Computed values

compound, space group, system, experiment, functional, remark, result
TaVC2, P-6, same cell size and shape as TaNbC2, -, WC, -, mean density of states in a window of roughly ±0.4 eV centred on E_F 0.597 states/eV per atom
CsFe2Se3, Cmcm, -, "ordered moment = 1.705 μB (single crystal, for Fe, 4 K, single-crystal neutron diffraction)", DFT (r2SCAN), not the ground state, mean density of states in a window of roughly ±0.4 eV centred on E_F 0.618 states/eV per atom; spin polarisation in the vicinity of the Fermi level 11.75 %; largest local magnetic moment (spin contribution) 3.060 μB
Hf4CN2, Cmme, "biaxially strained by +1.6% in the (001) plane, cell otherwise fixed", -, DFT-PBEsol, -, mean density of states in a window of roughly ±0.4 eV centred on E_F 0.468 states/eV per atom; energy relative to the unstrained structure 10.79 meV per atom; mean in-plane stress (negative in compression) 7.973 GPa
W2ReO9, Cmmm, +1.5% [100] uniaxial strain, -, DFT-PBE, doubtful, mean density of states in a window of roughly ±0.4 eV centred on E_F 0.155 states/eV per atom
MnFeNi2, Pmmm, -, -, revPBE, -, mean density of states in a window of roughly ±0.4 eV centred on E_F 0.889 states/eV per atom; largest local magnetic moment (spin contribution) 2.841 μB
ordered Zr0.25Ti0.75Si2, Amm2, -, -, LAK, -, mean density of states in a window of roughly ±0.4 eV centred on E_F 0.256 states/eV per atom
PtNi3, C2/m, ferromagnetic configuration, -, RPBE, -, mean density of states in a window of roughly ±0.4 eV centred on E_F 1.494 states/eV per atom; spin polarisation in the vicinity of the Fermi level -63.63 %; largest local magnetic moment (spin contribution) 0.809 μB
WSnS4, Imma, ε_biax = -3% in the (001) plane, -, DFT (r2SCAN), -, mean density of states in a window of roughly ±0.4 eV centred on E_F 0.382 states/eV per atom
Ta5NbC6, Pmmm, ε_biax = -1.5% in the (001) plane, -, DFT-PBEsol, doubtful, mean density of states in a window of roughly ±0.4 eV centred on E_F 0.306 states/eV per atom
CuZnO2, P3m1, -, -, revPBE, -, mean density of states in a window of roughly ±0.4 eV centred on E_F 0.697 states/eV per atom
C14 ZrMn2, P63/mmc, -, -, DFT-PBEsol, -, mean density of states in a window of roughly ±0.4 eV centred on E_F 1.291 states/eV per atom; spin polarisation in the vicinity of the Fermi level 12.16 %; largest local magnetic moment (spin contribution) 0.930 μB
CuNiSeTe, Pmm2, -, -, DFT (r2SCAN), -, mean density of states in a window of roughly ±0.4 eV centred on E_F 0.837 states/eV per atom